Simulation summary

At the PBE level, orthorhombic Sr<sub>2</sub>AuC(001) in Cmcm (10.0 Å thick film) shows a work function Φ of 2.22 eV.
At the PBE+D3(BJ) level, a neutral missing I atom (next to 1 Cd and 1 Hg) in tetragonal ordered Cd<sub>0.25</sub>Hg<sub>0.75</sub>I<sub>2</sub> in P-42m (simulation box of 24 atoms) shows a total magnetization of the cell of 1 Bohr magnetons and a largest on-site spin moment of 0.269 Bohr magnetons.
According to PBEsol, cubic MnCo<sub>3</sub>(111) in Pm-3m (5.9 Å thick film) (remark: doubtful) has a DOS within ~0.2 eV of E<sub>F</sub> of 1.722 states/eV per atom.
At the PBE level, Sn incorporated on the Ga sublattice (site 3 of 4) in trigonal ordered GaP<sub>0.25</sub>As<sub>0.75</sub> in P3m1 (substituted fraction x = 1/16) shows a unit cell dimension a of 4.053 Å, a c lattice constant of 13.23 Å, a mean dopant–neighbour distance over the 4 closest atoms of 2.623 Å and a relative variation of the volume per atom of 2.341 %.
At the r2SCAN level, orthorhombic ordered Ta<sub>0.5</sub>Nb<sub>0.5</sub>(010) in Cmmm (18.5 Å thick film) shows a surface energy of 2.39 J/m2.
At the PBEsol level, Ta2O5 in Pmmn shows a theoretical electronic band gap of 2.15 eV. In the lab, Ta2O5 (phase not stated) shows a band gap of 3.9 eV.
According to PBE+D3(BJ), a sheet of 1T-TiSe2 in P-3m1 (1 layer) has a cleavage energy E<sub>cl</sub> of 0.56 J/m2.
At the PBEsol level, a neutral H interstitial in wurtzite ZnO in P63mc (36-atom cell, Zn-rich) shows a formation energy of 1.01 eV.
At the PBEsol level, Ni incorporated on the Co sublattice in rhombohedral Hf<sub>2</sub>CoAuSn<sub>2</sub> in R3m (substituted fraction x = 1/4) (remark: doubtful) shows a total magnetization of the cell of 0.172 Bohr magnetons and a largest on-site spin moment of 0.019 Bohr magnetons.
At the r²SCAN+D3(BJ) level, a two-dimensional structure of beta-gallium monosulfide in P6<sub>3</sub>/mmc (thickness of 3 layers) shows a theoretical electronic band gap of 2.21 eV. In experiments on GaS (2H hexagonal, P63/mmc), the band gap is 2.7 eV (few layers, 5 layers, spectroscopic imaging ellipsometry).
At the optB88-vdW level, monoclinic Bi<sub>3</sub>SbS<sub>2</sub>TeSe<sub>3</sub> in Cm shows an enthalpy of mixing ΔH<sub>mix</sub> from the Cm end members Bi<sub>3</sub>SbS<sub>2</sub>Te<sub>4</sub> and Bi<sub>3</sub>SbS<sub>2</sub>Se<sub>4</sub> of -17.88 meV atom⁻¹.
At the PBE level, the (010) surface of HfZrO4 in Cmmm (3.5 Å film) shows a work function Φ of 5.70 eV.
At the GW (G0W0@PBE) level, B2 muriate of potash in Pm-3m shows a theoretical electronic band gap of 7.80 eV. As measured, KCl (Fm-3m) has a band gap of 8.5 eV.
At the PBE+D3(BJ) level, Ge incorporated on the In sublattice (site 1 of 3) in trigonal In<sub>3</sub>GaSe<sub>3</sub>S in P3m1 (+3% biaxial strain in the (0001) plane (indexed on the ordered cell), 1 in 12) shows a substitution energy of 1.26 eV.
According to LDA, monoclinic PdPTe(010) in Cm (9.1 Å thick film) has a DOS within ~0.2 eV of E<sub>F</sub> of 0.446 states/eV per atom.
At the PBE+D3 level, the (11-20) surface of InAlO3 in R3c (7.7 Å film) shows an E<sub>vac</sub> − E<sub>VBM</sub> of 6.56 eV.
According to PBE, Ge substituting for Sb (site 1 of 2) in Al5PAs2Sb2 in Cm (1 in 6) has a unit cell dimension a of 13.76 Å, a b of 4.080 Å, a c lattice constant of 10.20 Å, a mean dopant–neighbour distance over the 4 closest atoms of 2.490 Å and a relative variation of the volume per atom of -1.491 %.
According to PBEsol, Sb incorporated on the P sublattice (site 3 of 5) in monoclinic In<sub>2</sub>GaAl<sub>2</sub>P<sub>5</sub> in Cm (substituted fraction x = 1/15) has a substitution energy of 0.72 eV.
At the revPBE level, antifluorite disodium telluride(111) (4.1 Å thick film) shows a theoretical minimum vertical band gap of 2.384 eV.
At the r²SCAN+rVV10 level, Sb4Se3S3 in P2/m shows a formation enthalpy of -0.28 eV/atom.
According to PBE, a two-dimensional structure of CdI2-type hafnium(IV) selenide (thickness of 2 layers) has an electron affinity χ of 5.08 eV.
According to PW91, a film, in (110) orientation, of tantalum(IV) carbide (TaC) (ca. 10 Å thick, outermost tantalum exchanged for zirconium) has a work function Φ of 2.96 eV.
According to PBE+rVV10L, a neutral missing S atom (site 8 of 8) in trigonal NbW<sub>2</sub>MoS<sub>8</sub> in P3m1 (simulation box of 36 atoms) (remark: doubtful) has a DOS within ~0.4 eV of E<sub>F</sub> of 0.238 states/eV per atom.
According to PET-OMat-S+D3(BJ) (machine-learned potential), a neutral missing Te atom (site 2 of 3) in monoclinic diarsenic tritelluride (As<sub>2</sub>Te<sub>3</sub>) in C2/m (30-atom host supercell, As-rich regime) has a formation energy of 1.36 eV.
At the PBE level, a neutral Si-on-Ge antisite defect (site 1 of 4) in rhombohedral ordered Ge<sub>0.4</sub>Si<sub>0.6</sub> in R3m (simulation box of 40 atoms) (remark: doubtful: the k-points may have missed a band edge, or a crossing of bands) shows a theoretical maximum gap around the Fermi energy of 0.629 eV and a theoretical energy gap between occupied and unoccupied states of 0.629 eV.
At the PBE level, trigonal InAl<sub>2</sub>P<sub>3</sub>(11-20) in P3m1 (8.0 Å thick film) shows an E<sub>vac</sub> − E<sub>VBM</sub> of 5.60 eV.
According to r2SCAN, a neutral missing W atom in hexagonal ordered W<sub>0.5</sub>Mo<sub>0.5</sub>N in P6<sub>3</sub>/mmc (32-atom supercell, referenced to the pure elements) (remark: doubtful) has a formation energy of 0.35 eV.
According to r2SCAN, tetragonal Ru<sub>3</sub>Ga(100) in I4/mmm (3.7 Å thick film) has a mean nearest-neighbour distance of 2.492 Å, a separation of the film's two opposite outermost atomic planes of 3.036 Å and a separation of the closest pair of atoms of 2.490 Å.
At the PBEsol level, Se incorporated on the P sublattice in tetragonal niobium monophosphide (NbP) in I4<sub>1</sub>md (substituted fraction x = 1/18) shows a substitution energy of 0.48 eV.
At the r2SCAN level, tetragonal ordered Cd<sub>0.5</sub>Hg<sub>0.5</sub>Te in P-4m2 shows an enthalpy of mixing ΔH<sub>mix</sub> from the F-43m end members CdTe and HgTe of 5.046 meV atom⁻¹.
According to LDA, Se incorporated on the B sublattice in CrB-type niobium monoboride in Cmcm (substituted fraction x = 1/14) (remark: doubtful: it includes the strain energy of another functional's geometry) has a substitution energy of 3.37 eV.
At the PET-OMat-S (machine-learned potential) level, rhombohedral AlIn<sub>3</sub>AsSb<sub>3</sub> in R3m shows a bulk modulus B<sub>0</sub> of 42 GPa.